First-principles data

According to GGA-PBEsol, IrPd (P4/mmm, tetragonal) has a density of 17.42 g/cm³, a mean distance to the nearest neighbour of 2.718 Å, a mean distance from Pd to its 12 nearest neighbours of 2.720 Å and a mean distance from Ir to its 12 nearest neighbours of 2.720 Å.

According to GGA-PBEsol, FeSi-type ruthenium monosilicide (P2$_{1}$3, cubic) has a density of 8.325 g/cm³, a mean distance to the nearest neighbour of 2.378 Å, a lattice constant a of 4.688 Å and a shortest distance from Ru to another atom of 2.378 Å. In experiments on it, the density is 8.3 g/cm³ (cubic, T^4) and a = 4.706 Å.